Calculated properties

- SnBiSbTe4 (R3m), sheet, 1 layer: rVV10 electron effective mass 0.10 electron masses
- Sc₃C₂F (P3̄m1, #164), (112̄0) facet, 8.3 Å thick: PBEsol ionization energy 3.33 eV
- Pb₂GeSi₃C₃Sn₃ (Cm, #8): PBE formation energy 0.62 eV per atom
- GeO₂, (001) slab, roughly 11 angstroms thick: PBE0@PBE calculated smallest direct gap 4.642 eV
- C49-TiSi₂, (001) facet, 8.8 Å thick: LDA mean distance to the nearest neighbour 2.444 Å, distance between the film's outermost nuclei 7.278 Å, shortest distance between two atoms 2.346 Å
- InGa₃O₆ (R3, #146), neutral In-on-Ga antisite (In_Ga) (site 2 of 3), relative to the pure elements, supercell of 40 atoms: PET-OMat-S (machine-learned potential) formation energy 0.83 eV
- GeSiO₄ (Pmn2₁, #31), (100) facet, 5.6 Å thick: HSE06@PBE calculated band gap 4.66 eV
- Ba₅Sn₃ (Fmmm, #69), In-on-Sn substitution (In_Sn) (8-fold site), 1/12 substitution: PBE (remark: doubtful: it includes the strain energy of another functional's geometry) substitution energy 0.82 eV
- 4H-PbI₂: r²SCAN+D3(BJ) calculated band gap 2.66 eV; vs observed: PbI2 (P63mc): band gap = 2.54 eV (nanostructure, 6 nm, 4 K, band-edge exciton photoluminescence peak wavelength)
- TaWS₂Se₂ (P3m1, #156): r2SCAN density of states within about 0.4 eV of the Fermi level 0.351 states/eV per atom
- Ga2AlAsSb2 (P3m1), neutral Al vacancy, 24-atom cell, from the pure elements: PBEsol (remark: doubtful) formation energy 1.97 eV
- TiTaGe₂Si₂ (F222, #22), (110) facet, 6.3 Å thick: PET-OMat-S (machine-learned potential) surface energy 1.58 J/m²
- Nb₂CN (Pmm2, #25): AM05 density of states within about 0.4 eV of the Fermi level 0.508 states/eV per atom
- BaSi (Cmcm, #63), (100) facet, 5.0 Å thick: r²SCAN+D3(BJ) (remark: doubtful: it includes the strain energy of another functional's geometry) surface energy 0.85 J/m²
- InGa₂Al₂N₅ (R3m, #160): PBEsol lattice constant a 3.208 Å, lattice constant c 39.67 Å
- Sc₂AlN₃ (C2/m, #12), (001) facet, 11.8 Å thick: PBE calculated smallest direct gap 1.117 eV
- PbCdSeTe (R3m, #160), neutral Pb-on-Te antisite (Pb_Te), relative to the pure elements, supercell of 28 atoms: PET-OMat-S (machine-learned potential) formation energy 1.80 eV
- W₂Mo₃ (C2/m, #12), (100) facet, 12.9 Å thick: PBE density of states within about 0.2 eV of the Fermi level 0.756 states/eV per atom
- Al₃As₂Bi (I4̄m2, #119), (100) facet, 4.2 Å thick: PET-OMAD-S (machine-learned potential) surface energy 0.55 J/m²
- h-ZrRuP, (101̄0) facet, 11.1 Å thick: PBE (remark: doubtful: it includes the strain energy of another functional's geometry) surface energy 2.24 J/m²
- VSnS₃Se (P2₁/m, #11): r2SCAN (remark: doubtful: it includes the strain energy of another functional's geometry) formation energy -0.62 eV per atom
- VFeCoSi (F-43m): PBE lattice constant a 5.649 Å, density 7.140 g/cm³, mean distance to the nearest neighbour 2.446 Å, mean distance from V to its 8 nearest neighbours 2.446 Å
- InAlO₃ (C2/m, #12): PBE (remark: without LO-TO splitting) highest zone-center phonon 760 cm⁻¹
- Fe₂Se₃O₉ (P6₃/m, #176), neutral H interstitial (Hᵢ), periodic cell with 28 atoms: WC (remark: not the ground state) net spin moment of the cell 19 μB, largest spin moment on one atom 3.880 μB